Simulation summary

| crystal | space group | experimental value | theory | remark | formation energy per atom [eV/atom] |
|---|---|---|---|---|---|
| SnZn4AuCuLa2Ge | Amm2, No. 38 | - | BEEF-vdW | - | -0.47 |
| Cr4Te3Se5 | R3, No. 146 | - | SevenNet-0 (machine-learned potential) | - | -0.34 |
| HgPbMg2Te4 | P3m1, No. 156 | - | LDA | - | -0.46 |
| PbSr2O4 | I4/mmm, No. 139 | PbSr2O4 (Pbam): formation enthalpy -1565 kJ/mol (powder, 298.15 K, isoperibol solution calorimetry in 6M HCl) | HSE06 | - | -2.01 |
| Mo6NbW | Amm2, No. 38 | - | PET-OMAD-S (machine-learned potential) | - | -0.04 |
| Ir2Nb3Ti3 | Pmm2, No. 25 | - | optB88-vdW | doubtful: it includes the strain energy of another functional's geometry | -0.55 |
| CuCaN | P42/mmc, No. 131 | - | PBEsol | - | -0.63 |
| NiRh3 | P-6m2, No. 187 | - | PBEsol | not the ground state; doubtful | 0.08 |
| LaMg4Ge3 | P4/mmm | - | PBEsol | - | -0.44 |
| CrTiLi2S4 | P2/m, No. 10 | - | optB86b-vdW | doubtful: it includes the strain energy of another functional's geometry | -1.33 |
| Sn3Ag2 | P-3m1, No. 164 | - | r2SCAN | - | 0.17 |
| ZrLaN2 | R-3m, No. 166 | - | r2SCAN | - | -1.77 |
| Al2Ga3P3Sb2 | R3m, No. 160 | - | r2SCAN | - | -0.38 |
| Cd7S4TeSe2 | Cm, No. 8 | - | optB88-vdW | doubtful: it includes the strain energy of another functional's geometry | -0.69 |
| Zn5S4Te | I-4m2, No. 119 | - | r2SCAN+D3(BJ) | - | -0.89 |
| CuPdZr | I4mm, No. 107 | - | HSE06 | doubtful: it includes the strain energy of another functional's geometry | -0.60 |
| Sn2Ca4SeO7 | Pm, No. 6 | - | LDA | - | -2.64 |
| AuPd3Fe2 | P4/mmm, No. 123 | - | r2SCAN | - | -0.14 |
| SnCuCoTi | F-43m, No. 216 | - | PBEsol | - | -0.31 |
| Ta3In3Al2 | P-62m | - | SevenNet-l3i5 (machine-learned potential) | - | 0.09 |
| Hf4SnO9 | C2, No. 5 | - | PBEsol | - | -3.02 |
| Co4P4SeS3 | R3, No. 146 | - | LDA | doubtful: it includes the strain energy of another functional's geometry | -0.69 |
| Sr2AuCu | Amm2 | - | PBEsol | - | -0.40 |
| AlHgRbF6 | P312, No. 149 | - | SevenNet-0 (machine-learned potential) | - | -2.68 |